How well do first-principles methods describe monoclinic K3NaCr2O8?

Volume: lab: 15.88 Å³/atom (diffraction); 15.86 Å³/atom (diffraction) | calculated: r²SCAN 15.68 Å³/atom